Calculated properties

Compound; Symmetry; System; measured; Method; Remark; Result
layered hexagonal MgMoN2; -; (10-10)-plane biaxial strain: +3%; unstrained MgMoN2 (P63/mmc): volume = 9.68 Å³/atom (298 K, diffraction); rev-vdW-DF2; -; atomic volume 10.1 Å³/atom
Mn2FeGe; P4/mmm; -; -; DFT (PBEsol); -; "D(E) averaged from about 0.2 eV below to about 0.2 eV above E_F 0.639 states/eV per atom; mean magnitude of the group velocity on the Fermi surface 2.240 10⁵ m/s; spin polarization around the Fermi energy 26.30 %; polycrystalline shear modulus in the Voigt-Reuss-Hill approximation 103.8 GPa; VRH Young's modulus 267.2 GPa; elastic stiffness constant C11 297.6 GPa"
Re3Sn; Pm-3n; -; -; PET-OMAD-S (machine-learned potential); -; ΔE_f 0.62 eV atom⁻¹
ZrIn2Ga; I4/mmm; -; -; SCAN+rVV10; -; computed bandgap energy 0.00 eV
BrScTe; C2/m; -; -; r2SCAN+D3(BJ); without LO-TO splitting; highest Γ-point phonon frequency 289 cm^-1
IrMgNiSc; F-43m; -; -; r2SCAN+rVV10; -; "D(E) averaged from about 0.2 eV below to about 0.2 eV above E_F 0.351 states/eV per atom; mean magnitude of the group velocity on the Fermi surface 4.227 10⁵ m/s"
Ag2SSnTe2; Cmc21; -; -; PET-OMat-S (machine-learned potential); -; incompressibility 39 GPa
BaPo3SSr5Te2; Cm; -; -; DFT (PBEsol); doubtful; electron effective mass 0.35 m0
HfTi2ZrN4; P3m1; -; -; HSE06 hybrid DFT; -; computed bandgap energy 0.00 eV
Ag2Al; C2/m; -; -; SG4; -; D(E) averaged from about 0.2 eV below to about 0.2 eV above E_F 0.294 states/eV per atom
Cd4HgS4Te; Imm2; +1% biaxial strain in the (001) plane; -; DFT-LDA; doubtful: the gap is so narrow that the bands may be crossed or inverted; computed direct band gap 0.095 eV
Pb2SbBr; R-3m; -; -; DFT (PBEsol); without LO-TO splitting; highest Γ-point phonon frequency 115 cm^-1
BiNaSSe; R3m; -; -; HSE06 hybrid DFT; -; computed direct band gap 2.099 eV
La2PdSi3; Pmm2; -; -; PET-MAD-S 1.6 (machine-learned potential); without LO-TO splitting; highest Γ-point phonon frequency 379 cm^-1
Ba2Cd3Ge4Mg; C222; -; -; PET-OMat-S (machine-learned potential); -; atomic volume 25.8 Å³/atom
PbS2Sr; R-3m; -; -; PBEsol on HSE06 bands with spin–orbit coupling; -; "300 K electron mobility averaged over x, y and z 80.14 cm²/Vs; 300 K electron mobility parallel to the basal plane 94.70 cm²/Vs; 300 K electron mobility along the crystallographic c-axis 51.03 cm²/Vs; μ_p at 300 K (isotropic average) 56.48 cm²/Vs; 300 K ab-plane hole mobility μ_h 54.28 cm²/Vs; hole mobility μ_h along [001] at 300 K 60.87 cm²/Vs"
Rh2Ni3; Immm; -1.5% biaxial strain in the (100) plane; -; r2SCAN+rVV10; -; magnetic moment per atom 0.90 μ_B/atom
AlInLi2S2Se2; P1; -; -; r2SCAN+SOC; doubtful: it includes the strain energy of another functional's geometry; ΔE_f -1.24 eV atom⁻¹
AcCsSe2; P63/mmc; (11-20)-plane biaxial strain: -0.8%; -; DFT (PBEsol); -; ε_s 11.6
AlIn4P3Sb2; Imm2; at p = 6 GPa; -; HSE06 hybrid DFT; -; "lattice parameter a 4.167 Å; b 4.196 Å; cell parameter along the c axis 29.49 Å; ρ 5.298 g/cm3; avg. NN distance r_NN 2.529 Å; minimum first-shell distance around Sb 2.573 Å"
Mg8SnGe3; Pm-3m; -; -; PET-OMAD-S (machine-learned potential); -; incompressibility 47 GPa
RbFeTe2; C2/c; -; -; r2SCAN0; -; computed bandgap energy 2.35 eV
LiS2SeV; Cm; -; -; MACE-MPA-0 (machine-learned potential); doubtful: it relaxed to a cell whose proportions differ from the given one's by over 8%; maximum phonon frequency at Γ (simulation cell) 467.9 cm^-1
FeNiPt2; P4/mmm; -; -; PET-OMat-S (machine-learned potential); doubtful: the cell and its end members may not have kept one structure; ΔE_mix vs. Pm-3m Ni3Fe and Pm-3m Pt3Fe -45.82 meV/atom